Calculated properties

cubic GeIrMnMo (F-43m) by LDA -> calculated bandgap 0.00 eV
tetragonal Ag2Al3 (I4/mmm) by HSE06 -> calculated bandgap 0.00 eV
orthorhombic Mg2NiSr (Cmcm) by r2SCAN -> calculated bandgap 0.00 eV
tetragonal CdHfMg2 (P4/mmm), in the unit cell of TiCdMg2 by BEEF-vdW -> calculated bandgap 0.00 eV
tetragonal GeTa2 (I4/mcm) by HSEsol -> calculated bandgap 0.00 eV; vs measured: GeTa2 (phase not stated): band gap 0 eV (a metal, no gap)
monoclinic ClInSc2Se4 (C2/m) by r2SCAN0 -> calculated bandgap 1.83 eV
gamma-glycine (C2H5NO2), under 4 GPa pressure by DD-r2SCANH -> calculated bandgap 9.20 eV; vs measured: C2H5NO2 (P31) at ambient pressure: optical gap 4.86 eV (UV-vis transmission)
MgTe (F-43m), +0.5% biaxial strain in the (110) plane by MS2 -> calculated bandgap 3.12 eV; vs measured: unstrained MgTe (F-43m): band gap 3.67 eV (2 K)